When GdPt2 (Fd-3m) is measured, the formation enthalpy is -299.9 kJ/mol (powder, direct synthesis calorimetry). With PBE, we obtain for GdPt2 (space group Fd-3m) an E$_{form}$ of -1.09 eV/atom.